VAg2 intermetallic in No. 12; LAK (remark: doubtful: it includes the strain energy of another functional's geometry); formation energy from the elements 0.5 eV per atom
MoWB2O8 in No. 81, 2 + 2 superlattice; PBEsol+DMFT; largest lasting magnetic moment of any d shell in the paramagnetic regime 1.512 Bohr magnetons; max. instantaneous d moment 2.021 Bohr magnetons
HfInN2 (hafnium indium nitride) in No. 123, 1 + 1 superlattice; rev-vdW-DF2; formation energy from the elements -0.8 eV per atom
MnRhCoGa in F-43m; DFT (PBEsol); formation energy from the elements -0.3 eV per atom
MgMnW2O8 (magnesium manganese tungsten oxide) in No. 3, 1 + 1 superlattice; r2SCAN meta-GGA (remark: not the ground state); electron band mass 1.90 m₀
Po3Bi2, sheet, two layers, turned 180°, Po over Po; rev-vdW-DF2; EA 4.7 eV
LiRuNiGa intermetallic in No. 216; r2SCAN meta-GGA; average volume per atom 12 A^3/atom
TiNbIr2SiGe in P3m1, 1 + 1 superlattice; r²SCAN+SOC; average volume per atom 15 A^3/atom
Ag2Pt in P-3m1; SCAN+rVV10; density of electronic states g(E) within roughly 0.4 eV on either side of the Fermi level 0.346 states/eV per atom
VFe2Pt2 intermetallic in No. 12; PBEsol+DMFT; largest lasting magnetic moment of any d shell in the paramagnetic regime 1.677 Bohr magnetons; max. instantaneous d moment 2.351 Bohr magnetons; effective mass enhancement 2.867
Mg4ZnHgAs4 (magnesium zinc mercury arsenide) in No. 156, 1 + 1 superlattice; WC (remark: doubtful: the gap is so narrow that the bands may be inverted); electron band mass 0.04 m₀
Nb2IrPtSi2 in P21/c, 2 + 2 superlattice; PET-OMat-S (machine-learned potential); Hill shear modulus 104.2 GPa; aggregate Young's modulus Y (VRH) 271.4 GPa; Voigt-Reuss-Hill Poisson ratio ν_VRH 0.302; polycrystalline longitudinal elastic wave velocity vl 5.666 km s⁻¹; transverse acoustic velocity vT in polycrystalline form 3.018 km s⁻¹; elastic-constant Debye temperature TD 405.1 K
VCo2Si3 in R3m; DFT (PBEsol); density of electronic states g(E) within roughly 0.4 eV on either side of the Fermi level 0.498 states/eV per atom
Ti2W4MnCo intermetallic in No. 115, 1 + 1 superlattice; r2SCAN meta-GGA (remark: doubtful: it includes the strain energy of another functional's geometry); formation energy from the elements 0.0 eV per atom
VCoSi2 (vanadium cobalt silicide) in No. 129; GAM; average volume per atom 11 A^3/atom
PtMn2Ni2 in P4/m, 1 + 1 superlattice; r2SCAN meta-GGA; formation energy from the elements -0.4 eV per atom
Co3Ni3Cu2 in Pmm2, 1 + 1 superlattice; DFT (PBEsol); density of electronic states g(E) within roughly 0.4 eV on either side of the Fermi level 1.150 states/eV per atom; spin polarisation near the Fermi level -66.03 %; largest on-site spin moment 1.647 Bohr magnetons
MgZrCo2Ni2 intermetallic in No. 44, 1 + 1 superlattice; DFT (PBEsol); Hill shear modulus 83.41 GPa; aggregate Young's modulus Y (VRH) 215.4 GPa; highest Γ-point phonon frequency of the simulation cell 353.2 cm⁻¹; Voigt-Reuss-Hill Poisson ratio ν_VRH 0.291; polycrystalline longitudinal elastic wave velocity vl 6.128 km s⁻¹; transverse acoustic velocity vT in polycrystalline form 3.325 km s⁻¹
LiBaCaCuO4 in No. 25, 2 + 2 superlattice; SevenNet-l3i5 (machine-learned potential); formation energy from the elements -1.9 eV per atom
magnesium silicon nitride (MgSiN2) in No. 8; AK13 (remark: doubtful); hole eff. mass (directional harmonic avg.) 1.530 m₀
BaCaSeTe in P21/m; PET-OMAD-S (machine-learned potential); Hill shear modulus 22.48 GPa; aggregate Young's modulus Y (VRH) 56.32 GPa; Voigt-Reuss-Hill Poisson ratio ν_VRH 0.253; polycrystalline longitudinal elastic wave velocity vl 3.750 km s⁻¹; transverse acoustic velocity vT in polycrystalline form 2.157 km s⁻¹; elastic-constant Debye temperature TD 222.4 K
ordered Zr0.5Ti0.5Ir3 in No. 166, 2 + 2 superlattice; DFT (PBEsol); formation energy from the elements -0.7 eV per atom
niobium monosulfide (NbS) in No. 187; PBEsol+DMFT; largest lasting magnetic moment of any d shell in the paramagnetic regime 0.114 Bohr magnetons; max. instantaneous d moment 1.718 Bohr magnetons; effective mass enhancement 1.117
Pt2Ge2TeSe in No. 4, 4 + 4 superlattice; HSE06 hybrid DFT; average volume per atom 19 A^3/atom
Hf2CoSb in P21/m; DFT-LDA; density of electronic states g(E) within roughly 0.4 eV on either side of the Fermi level 0.722 states/eV per atom
Ba2CrWNi2As4 in C222, 1 + 1 superlattice; r2SCAN meta-GGA; magnetization M 0.4 μB/atom
MoNi in Pmma; HSE06 hybrid DFT; average volume per atom 13 A^3/atom
Ir2SiGeP2 in No. 6, 2 + 2 superlattice; DFT (PBEsol); Hill shear modulus 121.5 GPa; aggregate Young's modulus Y (VRH) 302.3 GPa; Voigt-Reuss-Hill Poisson ratio ν_VRH 0.244; polycrystalline longitudinal elastic wave velocity vl 6.031 km s⁻¹; transverse acoustic velocity vT in polycrystalline form 3.509 km s⁻¹; elastic-constant Debye temperature TD 466.4 K
HfZrAl3 intermetallic in No. 9, 2 + 2 superlattice; LAK (remark: doubtful: it includes the strain energy of another functional's geometry); formation energy from the elements -0.5 eV per atom
NbWS4 (niobium tungsten sulfide) in No. 166, 1 + 1 superlattice; r²SCAN+D3(BJ); average volume per atom 19 A^3/atom
Cu4SnGeS6 in P1, 1 + 1 superlattice; DFT (PBEsol); average volume per atom 19 A^3/atom
alpha-cristobalite germanium dioxide in No. 92; MACE-MPA-0 (machine-learned potential); average volume per atom 16 A^3/atom [measured: GeO2 (P42/mnm): volume 9.26 Å³/atom (diffraction)]